Compound & Symmetry & measured & Theory & Remark & Result \\
\hline
cubic Laves phase ZrCo$_2$ & - & volume = 13.89 Å³/atom (diffraction) & HSE06 hybrid DFT & - & volume 15.3 Å³ per atom \\
1:2 ordered perovskite Ba$_3$MgTa$_2$O$_9$ & - & - & HSE06+D3 & - & formation energy -3.23 eV per atom \\
Heusler Co$_2$TiGa & - & - & RPBE & - & spin moment of Co 0.66 μB \\
zincblende InP & No. 216 & bulk modulus = 72.3 GPa (zincblende, 300 K, derived from measured elastic stiffnesses) & r2SCAN+D4 & - & bulk modulus 70 GPa \\
perovskite KCuF$_3$ & No. 140 & - & vdW-DF-cx & without LO-TO splitting & highest zone-center phonon frequency 433 cm⁻¹ \\
Ba$_3$Cr$_2$O$_8$ & No. 166 & - & PBE+U & of the electrons alone, at long wavelengths & refractive index 2.17; birefringence 0.0624 \\
Cs & Im-3m & volume = 110.45 Å³/atom (5 K, diffraction) & r2SCAN meta-GGA & - & volume 123.5 Å³ per atom \\
perovskite EuMnO$_3$ & - & volume = 11.67 Å³/atom (diffraction) & B3LYP & - & volume 12.1 Å³ per atom \\
Cs$_2$MgSn$_3$Se$_8$ & No. 19 & - & DFT-LDA & - & formation energy -0.72 eV per atom \\
ω-WB$_2$ & - & - & r2SCAN meta-GGA & - & cohesive energy 7.10 eV per atom \\
SiS2-type BeCl$_2$ & - & volume = 22.58 Å³/atom (diffraction) & HSE06 hybrid DFT & - & volume 29.4 Å³ per atom \\
trirutile CoSb$_2$O$_6$ & - & optical gap = 1.82 eV (powder, UV-visible spectroscopy) & HSE06 hybrid DFT & - & theoretical least direct gap 1.99 eV \\
zinc-blende BeSe & F-43m & - & rev-vdW-DF2 & - & formation energy -0.84 eV per atom \\
Cr3Si-type Mo$_3$Si & - & - & MS2 & - & bulk modulus 268 GPa \\
V$_2$GeC MAX phase & - & - & optB86b-vdW & - & elastic constant C33 288 GPa; elastic constant C44 155 GPa; elastic constant C66 84.4 GPa \\
NaCl-type RbBr & - & RbBr (Fm-3m): highest zone-centre phonon = 88 cm⁻¹ (film, far-infrared transmission) & r2SCAN0 & without LO-TO splitting & highest zone-center phonon frequency 88 cm⁻¹ \\
alpha-Pt$_2$Si & - & a = 3.948, c = 5.963 Å (diffraction) & DFT-LDA & - & lattice constant a 3.907 Å; lattice constant c 5.900 Å \\
HgSO$_4$ & No. 31 & formation enthalpy = -166.6 kcal/mol (291 K) & PBE0 & - & formation energy -1.08 eV per atom \\
Bi2MnTe4 & R-3m & - & LAK & - & bulk modulus 26 GPa \\
CeB$_4$ & No. 127 & - & BLYP & - & spin moment of Ce 0.00 μB \\
CsH2PO4 & P21/m & volume = 14.67 Å³/atom (diffraction) & r2SCAN meta-GGA & - & volume 14.5 Å³ per atom \\
laurite (RuS$_2$) & - & band gap = 1.22 eV (single crystal, optical absorption) & r2SCAN meta-GGA & - & theoretical band gap 0.87 eV \\
hcp Zr & - & bulk modulus = 89 GPa & PBE+D3 & - & bulk modulus 99 GPa \\
GdPd$_3$ & No. 221 & - & HSE06+D3 & - & spin moment of Gd 7.02 μB \\